DFT results

MgZnI4 in P2/m, sheet, 1 layer / vdW-DF-C09 / ionization energy: 6.24 eV
hexagonal tripotassium phosphide (K3P) in No. 194, (0001) surface, 10.1 Å film / DFT (PBE) / ionization energy: 2.10 eV
WZ aluminium arsenide (10-10) surface, 6.9 Å film / HSE06 hybrid DFT / ionization energy: 5.83 eV; vs expt.: AlAs (F-43m): ionisation energy 6 eV
Hf4Se3S5 in Cm, sheet, 2 layers / BLYP (remark: doubtful) / ionization energy: 5.62 eV
rutile titanium(IV) oxide (001) surface, 7.4 Å film / DFT (PBEsol) / ionization energy: 5.71 eV; vs expt.: ionisation energy 7.36 eV (single crystal, (001) face, photoelectron spectroscopy)
CdTeMoO6 in P-421m, sheet, 2 layers / DFT (PBE) / ionization energy: 7.96 eV
rhombohedral YZnPO (11-20) surface in No. 166, 7.7 Å film / DFT (PBEsol) / ionization energy: 4.24 eV
YScN2, film, in (110) orientation,, about 10 Å thick ({100} on the underlying cubic axes) / DFT-LDA / ionization energy: 3.51 eV
orthorhombic SnSi2 (010) surface in No. 44, 18.6 Å film, hydrogen-capped / DFT (PBE) / ionization energy: 4.45 eV
wurtzite zinc monoselenide (10-10) surface, 3.5 Å film / DFT (PBEsol) / ionization energy: 5.72 eV; vs expt.: ZnSe (F-43m): ionisation energy 6.82 eV (vacuum-cleaved surface)
tetragonal InGaTe5 (100) surface in No. 82, 4.0 Å film / DFT (PBEsol) / ionization energy: 4.91 eV
chalcopyrite copper indium ditelluride (110) surface, 6.5 Å film / DFT (PBEsol) / ionization energy: 4.84 eV